Task: estimate the r²SCAN result for zirconium titanium silicide (ZrTiSi) (P$\bar{6}$2m).
Answer: phonon contribution to the basal-plane electrical resistivity at 300 K 73.90 μΩ·cm, c-axis electron-phonon resistivity at 300 K 17.66 μΩ·cm, electron-phonon coupling parameter 0.213 and electronic mean free path ℓ at 300 K 6.972 nm

Q: What does TM give for Zr6Cr3CuIr2 (Cmmm)?
A: The near-Fermi-level density of states (DOS, window half-width ≈ 0.4 eV) is 0.787 states/eV per atom, the spin polarization around the Fermi energy is -43.61 % and the largest atomic spin magnetic moment is 1.734 μB.

Task: estimate the PET-MAD-S 1.6 (machine-learned potential) result for A15 Nb$_3$Sb (under biaxial strain of +2.4% in the (110) plane).
Answer: cell volume per atom 19 A^3/atom
Experimentally, unstrained Nb3Sb (Pm-3n) has a volume of 18.19 Å³/atom (diffraction).

Task: estimate the r2SCAN+D3(BJ) result for Rb2K2Sr3CaSb4 (Fmm2).
Answer: cell volume per atom 43 A^3/atom

Q: What does r2SCAN0 give for strontium gold antimonide (Sr$_2$AuSb) (Fm$\bar{3}$m)?
A: The calculated energy band gap is 1.6 eV.

Q: What does SevenNet-l3i5+D3(BJ) (machine-learned potential) give for Sb2SnSe5 (P1)?
A: The formation enthalpy is -0.2 eV/atom.

Task: estimate the PBEsol+DMFT result for the Mg-Mo-Au compound MgMoAu$_2$ (P4/mmm) (lattice fixed to that of MgMoIr$_2$).
Answer: largest paramagnetic-state d-shell local moment at long times 0.164 μB, max. instantaneous d moment 1.801 μB and quasi-particle mass in units of the bare band mass 1.115

Q: What does optB86b-vdW give for the Ru-Pt-Ni compound Ru$_3$Pt$_2$Ni (P4/mmm) (under biaxial strain of +0.75% in the (100) plane)?
A: The near-Fermi-level density of states (DOS, window half-width ≈ 0.2 eV) is 1.368 states/eV per atom, the strain energy is 2.246 meV per atom and the average in-plane stress (tensile positive) is 3.652 GPa.

Task: estimate the GGA-PBEsol result for the Sc-Pd-Au compound ScPd$_2$Au (P4/mmm).
Answer: near-Fermi-level density of states (DOS, window half-width ≈ 0.2 eV) 0.194 states/eV per atom, Fermi-surface average of v$_F$ 3.816 10⁵ m/s, Hill-averaged shear modulus G$_H$ 74.11 GPa, aggregate Young's modulus Y (VRH) 194.0 GPa, elastic tensor component C$_{11}$ 238.5 GPa and elastic tensor component C$_{12}$ 133.1 GPa

Q: What does HSE give for the Mg-Ti-Cu compound MgTiCu$_4$ (F$\bar{4}$3m)?
A: The calculated energy band gap is 0.0 eV.

Task: estimate the PET-MAD-S 1.6 (machine-learned potential) result for scandium gallium aluminum nitride (ScGaAl$_2$N$_4$) (P4mm).
Answer: bulk elastic modulus 231 GPa

Task: estimate the MACE-MPA-0 (machine-learned potential) result for Al$_2$In$_4$N$_3$Sb$_3$ (P3m1).
Answer: lowest q = 0 optical phonon frequency ν$_{opt}$ (minus sign if imaginary) 17.39 cm⁻¹